Computed values

| Formula | Space group | Case | Functional | Volume [Å³ per atom] | measured |
|---|---|---|---|---|---|
| Te2MoO9 | P4/mmm | - | PET-OMat-S (machine-learned potential) | 13.9 | - |
| MoNiSi | F-43m, cubic | - | GGA-PBEsol | 14.2 | - |
| LiBr | P63/mmc, hexagonal | - | PET-OMAD-S+D3(BJ) (machine-learned potential) | 18.6 | LiBr (Fm-3m): volume = 20.81 Å³/atom (diffraction) |
| SrNbSbS6 | P312, trigonal | +1.5% [0001] uniaxial strain | LDA | 24.3 | - |
| V2O5 | Cm | - | WC | 11.9 | V2O5 (Pmmn): volume = 12.91 Å³/atom (diffraction) |
| ordered Sn0.1Si0.4Ge0.5 | I-4m2, tetragonal | - | SCAN | 22.6 | - |
| PtNi3HfSi | P3m1, trigonal | - | GGA-PBEsol | 13.2 | - |
| Al2NP | P-6m2, hexagonal | - | rev-vdW-DF2 | 16.6 | - |